Calculated properties

With PBEsol, we obtain for tetragonal MnV2 [#139] a V/N of 11.9 Å³/atom.
With N12, we obtain for hcp Cd [P63/mmc] a V/N of 21.6 Å³/atom. Experiment gives Cd (P63/mmc) a volume of 21.59 Å³/atom (diffraction).
With PET-OMAD-S (machine-learned potential), we obtain for monoclinic Ag2HgSSnTe3 [#8] a V/N of 30.4 Å³/atom.
With HSE06+D3(BJ), we obtain for Ga3Al3TeSe2S3 [P31m] a V/N of 23.2 Å³/atom.
With PET-OMAD-S (machine-learned potential), we obtain for tetragonal InLuN2 [#141] a V/N of 12.7 Å³/atom.
Calculations on SbNO [Cc] with SCAN+rVV10 yield a V/N of 19.3 Å³/atom.
Calculations on monoclinic AgPd4Pt4Zn [#12] with HSE06 yield a V/N of 15.1 Å³/atom.
With r²SCAN, we obtain for Rb3K3Hg3Te2Se [Imm2] (at 2 GPa) a V/N of 33.0 Å³/atom.
With r²SCAN, we obtain for tetragonal Au2Si2Sr [#139] a V/N of 19.8 Å³/atom. When it is measured, the volume is 19.36 Å³/atom (diffraction).
Calculations on SrCu [Cmcm] with PBEsol yield a V/N of 27.0 Å³/atom.
Calculations on CsRbAgSb [Ama2] with HSE06 yield a V/N of 41.1 Å³/atom.
Calculations on cubic Ga3N4Ti [#221] with r²SCAN yield a V/N of 9.7 Å³/atom.